Task: estimate the GGA-PBEsol result for beta-Ag$_2$CdI$_4$ [I$\bar{4}$2m].
Answer: computed band gap 1.7 eV

Task: estimate the DD-r2SCANH result for LiNb3O8 [Cm].
Answer: computed band gap 4.6 eV
Measurements on LiNb3O8 (P21/c) find a band gap of 3.76 eV (powder, diffuse reflectance).

Q: What does HSE give for Sn$_3$ZrSe$_8$ [P$\bar{3}$m1]?
A: The computed band gap is 1.1 eV.

Task: estimate the r²SCAN result for GaAl$_3$N$_3$As [P3m1] (fixed GaAl$_3$N$_3$Sb cell).
Answer: computed band gap 0.0 eV

Task: estimate the LC-ωPBE result for Ba$_2$LaNbO$_6$ [C2/m] (uniaxial strain ε = -1% along [100]).
Answer: computed band gap 10.1 eV

Task: estimate the DD-RSH-CAM result for BaIn2PbCl6 [R3].
Answer: computed band gap 4.8 eV

Q: What does HSE give for TiAg$_3$ [P6$_3$/mmc] ((0001) in-plane biaxial strain of +1%)?
A: The computed band gap is 0.0 eV.

Task: estimate the HISS result for VMnAl$_2$ [F$\bar{4}$3m].
Answer: computed band gap 0.4 eV

Task: estimate the mBEEF result for stannite Cu$_2$CdSiTe$_4$ [I$\bar{4}$2m] ((110) in-plane biaxial strain of +3%).
Answer: computed band gap 0.4 eV

Task: estimate the HSE result for CrS [P6$_3$/mmc] (fixed CrSe cell).
Answer: computed band gap 0.0 eV

Task: estimate the HSE result for BeZnGe$_2$As$_4$ [I$\bar{4}$] (shear strain of +2.25% between the [100] and [001] directions).
Answer: computed band gap 1.2 eV

Task: estimate the revTPSS result for Sc2SnTe [R3m].
Answer: computed band gap 0.0 eV